AlInO₃ (space group R3c, No. 161), (112̄0)-oriented surface, 10.4-Å-thick slab; HSE06@PBE; calculated bandgap energy: 3.21 eV
W₃MoS₅TeSe₂ (space group Pm, No. 6); HSEsol; calculated bandgap energy: 1.35 eV
Si₂GeSn (space group P3m1, No. 156), (112̄0)-oriented surface, H-capped slab of thickness 8.2 Å; PBE; calculated bandgap energy: 1.40 eV
boron nitride (space group P6̄m2, No. 187), 2D sheet, number of layers: 1; PBE; calculated bandgap energy: 4.67 eV; vs measured: BN (P-6m2): optical gap 6.15 eV (nanostructure, 1 layer, 4 K, deep-UV reflectance contrast)